First-principles data

Formula & Symmetry & Case & measured & Method & Remark & Result \\
\hline
NiSi$_{2}$ (nickel disilicide) & Fm$\bar{3}$m & under biaxial strain of +2% in the (001) plane, other dimensions fixed & unstrained NiSi2 (Fm-3m): plasma energy = 4.6 eV (Drude fit to optical constants); unstrained NiSi2 (Fm-3m): plasma energy = 4.6 eV & DFT-LDA & - & density of states within about 0.2 eV of the Fermi level 0.302 states/eV per atom; mean Fermi velocity 6.921 10⁵ m/s; Drude plasma energy (mean over directions) 5.774 eV; Drude plasma energy (in the basal plane) 5.835 eV; Drude plasma energy (along c) 5.651 eV; resistivity times mean free path, ρλ (mean over directions) 12.13 10⁻¹⁶ Ω m² \\
W$_{2}$NbRu$_{2}$Cu & P4mm & at the lattice parameters of Ta$_{2}$NbRu$_{2}$Cu & - & r2SCAN meta-GGA & - & density of states within about 0.2 eV of the Fermi level 1.024 states/eV per atom; Drude plasma energy (mean over directions) 3.892 eV; Drude plasma energy (in the basal plane) 4.469 eV; resistivity times mean free path, ρλ (mean over directions) 11.37 10⁻¹⁶ Ω m²; resistivity times mean free path, ρλ (in the basal plane) 8.754 10⁻¹⁶ Ω m² \\
Ti$_{2}$Ru & P4/mmm & - & - & r2SCAN meta-GGA & - & density of states within about 0.2 eV of the Fermi level 0.832 states/eV per atom; Drude plasma energy (mean over directions) 4.023 eV; Drude plasma energy (in the basal plane) 4.382 eV; Drude plasma energy (along c) 3.185 eV; resistivity times mean free path, ρλ (mean over directions) 11.33 10⁻¹⁶ Ω m²; resistivity times mean free path, ρλ (in the basal plane) 9.757 10⁻¹⁶ Ω m² \\
IrRh$_{2}$Pt & I$\bar{4}$m2 & - & - & DFT-LDA & - & density of states within about 0.2 eV of the Fermi level 1.253 states/eV per atom; mean Fermi velocity 4.340 10⁵ m/s \\
Y$_{3}$NiLi$_{2}$Al$_{3}$ & P$\bar{6}$2m & at the lattice parameters of Y$_{3}$NiZn$_{2}$Al$_{3}$ & - & r2SCAN+rVV10 & doubtful: a missing or small moment may come from starting with too little spin, or none & density of states within about 0.2 eV of the Fermi level 0.871 states/eV per atom \\
In3GaN2As2 & Amm2 & - & - & vdW-DF-cx & - & density of states within about 0.2 eV of the Fermi level 0.163 states/eV per atom \\
Y5Mg & P-6m2 & on the lattice of Ca5Mg & - & optB86b-vdW & - & density of states within about 0.2 eV of the Fermi level 2.271 states/eV per atom \\
HfTaTi$_{2}$N$_{4}$ & Pmmm & - & - & r2SCAN meta-GGA & - & density of states within about 0.2 eV of the Fermi level 0.398 states/eV per atom \\
SrLaPt$_{2}$P$_{2}$ & P$\bar{3}$m1 & - & - & r2SCAN meta-GGA & - & density of states within about 0.2 eV of the Fermi level 0.197 states/eV per atom; Drude plasma energy (mean over directions) 3.804 eV; Drude plasma energy (in the basal plane) 4.635 eV; Drude plasma energy (along c) 0.662 eV; resistivity times mean free path, ρλ (mean over directions) 27.11 10⁻¹⁶ Ω m²; resistivity times mean free path, ρλ (in the basal plane) 18.25 10⁻¹⁶ Ω m² \\
Zr$_{3}$Mg & Pmmm & - & - & DFT-LDA & - & density of states within about 0.2 eV of the Fermi level 1.039 states/eV per atom \\
WC-type niobium nitride & - & - & - & DFT-LDA & - & density of states within about 0.2 eV of the Fermi level 0.129 states/eV per atom \\
Ti$_{3}$Cu$_{2}$ & I4/mmm & at the lattice parameters of Zr$_{3}$Cu$_{2}$ & - & r2SCAN meta-GGA & - & density of states within about 0.2 eV of the Fermi level 1.224 states/eV per atom \\
VPtS$_{3}$Se & P3m1 & - & - & DFT-LDA & - & density of states within about 0.2 eV of the Fermi level 0.412 states/eV per atom; spin polarisation near the Fermi level 11.04 %; largest spin moment on one atom 0.839 μB \\
Zr2SSe2Te & Cm & - & - & HSE06+D3(BJ) & - & density of states within about 0.2 eV of the Fermi level 0.035 states/eV per atom; shear modulus (Hill average) 29.82 GPa; Young's modulus (Hill average) 71.23 GPa; Poisson's ratio (Hill average) 0.194 \\
PbCdSnTe$_{3}$ & P3m1 & - & - & r2SCAN+SOC & - & density of states within about 0.2 eV of the Fermi level 0.038 states/eV per atom \\
Zr$_{2}$VB$_{4}$ & Immm & under biaxial strain of +2.4% in the (001) plane, other dimensions fixed & - & DFT (PBEsol) & - & density of states within about 0.2 eV of the Fermi level 0.480 states/eV per atom; energy relative to the unstrained cell 18.96 meV/atom; mean in-plane stress, positive in tension 11.15 GPa \\
Pd$_{2}$Cu$_{2}$Sn & I4mm & at the lattice parameters of Au$_{2}$Cu$_{2}$Sn & - & vdW-DF-cx & doubtful: it relaxed to a cell whose proportions differ from the given one's by over 8% & density of states within about 0.2 eV of the Fermi level 0.347 states/eV per atom \\
YRu$_{2}$Ga$_{2}$C & P4/mmm & - & - & HSE06 hybrid DFT & - & density of states within about 0.2 eV of the Fermi level 0.361 states/eV per atom; shear modulus (Hill average) 103.9 GPa; Young's modulus (Hill average) 260.6 GPa; elastic constant C11 384.8 GPa; elastic constant C12 133.1 GPa; elastic constant C13 86.35 GPa \\
Zr$_{2}$CuAl & Pmmm & - & - & SCAN & - & density of states within about 0.2 eV of the Fermi level 0.662 states/eV per atom; mean Fermi velocity 4.729 10⁵ m/s \\
Ti$_{4}$AuCu & P4/mmm & at the lattice parameters of Ti$_{4}$NiCu & - & DFT (PBEsol) & - & density of states within about 0.2 eV of the Fermi level 0.577 states/eV per atom; Drude plasma energy (mean over directions) 3.211 eV; Drude plasma energy (in the basal plane) 3.383 eV; Drude plasma energy (along c) 2.837 eV; resistivity times mean free path, ρλ (mean over directions) 17.01 10⁻¹⁶ Ω m²; resistivity times mean free path, ρλ (in the basal plane) 15.04 10⁻¹⁶ Ω m² \\
YNi$_{2}$Si$_{2}$ & I4/mmm & (110) biaxial strain, ε = +2% & - & rev-vdW-DF2 & - & density of states within about 0.2 eV of the Fermi level 0.662 states/eV per atom; energy relative to the unstrained cell 8.274 meV/atom; mean in-plane stress, positive in tension 4.320 GPa \\
VWS₄ & Amm2 & on the lattice of NbWS4 & - & HSE06+D3(BJ) & doubtful & density of states within about 0.2 eV of the Fermi level 0.057 states/eV per atom; spin polarisation near the Fermi level 65.84 %; largest spin moment on one atom 1.087 μB \\
Ba$_{2}$Ir$_{2}$Zn & R$\bar{3}$m & - & - & DFT-LDA & - & density of states within about 0.2 eV of the Fermi level 0.749 states/eV per atom \\
Zr$_{2}$AlC & P6$_{3}$/mmc & at the lattice parameters of Ta$_{2}$AlC & - & r2SCAN+SOC & - & density of states within about 0.2 eV of the Fermi level 0.546 states/eV per atom \\
YCu$_{3}$Ge & P4mm & - & - & GAM & - & density of states within about 0.2 eV of the Fermi level 0.620 states/eV per atom \\
bcc gold & - & - & Au (Fm-3m): plasma energy = 9.02 eV (Drude fit to measurements, epsilon infinity taken as 1) & r2SCAN meta-GGA & - & density of states within about 0.2 eV of the Fermi level 0.269 states/eV per atom; mean Fermi velocity 14.70 10⁵ m/s; Drude plasma energy (mean over directions) 9.425 eV; resistivity times mean free path, ρλ (mean over directions) 8.261 10⁻¹⁶ Ω m² \\
ScAgSn & P6$_{3}$mc & - & - & DFT (PBEsol) & - & density of states within about 0.2 eV of the Fermi level 0.241 states/eV per atom; Drude plasma energy (mean over directions) 2.067 eV; Drude plasma energy (in the basal plane) 2.307 eV; resistivity times mean free path, ρλ (mean over directions) 52.36 10⁻¹⁶ Ω m²; resistivity times mean free path, ρλ (in the basal plane) 43.41 10⁻¹⁶ Ω m²; resistivity times mean free path, ρλ (along c) 89.03 10⁻¹⁶ Ω m² \\
Ca$_{2}$AuB & R3m & at the lattice parameters of Ca$_{2}$IrB & - & mBEEF & - & density of states within about 0.2 eV of the Fermi level 0.675 states/eV per atom \\
ZrPdAuSn & F-43m & on the lattice of ZrPdCuSn & - & HSE06 hybrid DFT & - & density of states within about 0.2 eV of the Fermi level 0.276 states/eV per atom \\
1T-platinum diselenide & P$\bar{3}$m1 & - & - & OFR2 & - & density of states within about 0.2 eV of the Fermi level 0.172 states/eV per atom; mean Fermi velocity 3.386 10⁵ m/s \\
ordered IrGa$_{0.5}$Al$_{0.5}$ & P4/mmm & at the lattice parameters of Co$_{2}$GaAl & - & r2SCAN meta-GGA & - & density of states within about 0.2 eV of the Fermi level 0.205 states/eV per atom; mean Fermi velocity 4.260 10⁵ m/s \\
Hf2C & P-3m1 & - & - & DFT-LDA & - & density of states within about 0.2 eV of the Fermi level 0.682 states/eV per atom; mean Fermi velocity 3.212 10⁵ m/s \\